* C14H21NO (space group P21): r²SCAN+rVV10 effective hole mass along the crystallographic c axis 16 m_0, effective hole mass parallel to b 19 m_0
* Br8Cd2CsNp (space group P-3): r²SCAN+rVV10 effective hole mass along the crystallographic c axis 14 m_0
* Cl4K2Mg (space group I4/mmm): r²SCAN+rVV10 mh (∥ ab) 4.3 m_0, effective hole mass along the crystallographic c axis 1.8 m_0
* CrI6In (space group C2): r²SCAN+U+rVV10 [101] hole mass 0.73 m_0, effective hole mass parallel to b 2.4 m_0, effective mass of holes in a direction inclined at 2° to [10−1] 3.6 m_0
* K4ZnP2S8 (space group P-1): r²SCAN+rVV10 effective mass of holes in a direction inclined at 12° to [110] 3.2 m_0, effective mass of holes in a direction inclined at 14° to [1−10] 4.9 m_0, hole effective mass at 5 degrees from the direction perpendicular to the ab plane 22 m_0
* BaF6Pb2 (space group C2/m): r²SCAN effective hole mass parallel to b 1.8 m_0, mh at 14° to the (100) plane normal 8.9 m_0, effective hole mass along a direction tilted 14° from the c axis 24 m_0
* BaBiLaO6Sr (space group P-1): r²SCAN effective mass of holes in a direction inclined at 4° to [1−10] 2.9 m_0, effective hole mass along a direction tilted 5° from the c axis 4.3 m_0, effective mass of holes in a direction inclined at 7° to [110] 10 m_0
* Br6KSbTl2 (space group R3): r²SCAN+rVV10 mh (∥ ab) 4.0 m_0, effective hole mass along the crystallographic c axis 8.5 m_0
* K3H2Br (space group P-3m1): r²SCAN+rVV10 mh (∥ ab) 8.6 m_0, effective hole mass along the crystallographic c axis 49 m_0
* Br6NdPbTl (space group P-31c): r²SCAN+rVV10 mh (∥ ab) 0.89 m_0, effective hole mass along the crystallographic c axis 1.3 m_0
* Fe9O32P8Zn3 (space group P-1): r²SCAN+U effective hole mass along the crystallographic c axis 47 m_0
* Na2O6PdTl2 (space group C2/m): r²SCAN effective hole mass parallel to b 1.9 m_0, mh at 6° to the (100) plane normal 2.1 m_0, effective hole mass along a direction tilted 6° from the c axis 5.7 m_0
* bismuth selenide (Bi2Se3) (space group C2/m): r²SCAN+rVV10 effective hole mass along a direction tilted 11° from the c axis 0.76 m_0, effective hole mass parallel to b 0.84 m_0, mh at 11° to the (100) plane normal 1.1 m_0; vs lab value: Bi2Se3 (R-3m): hole mass 0.24 m_e (in the basal plane, magneto-transport)
* Li3Np2TiS6 (space group C2/m): r²SCAN mh* along a 1.6 m_0, effective hole mass parallel to b 3.2 m_0
* BrClFr (space group I4/mmm): r²SCAN+rVV10 mh (∥ ab) 14 m_0, effective hole mass along the crystallographic c axis 0.61 m_0
* Be2Br8RbY (space group R-3): r²SCAN+rVV10 mh (∥ ab) 3.2 m_0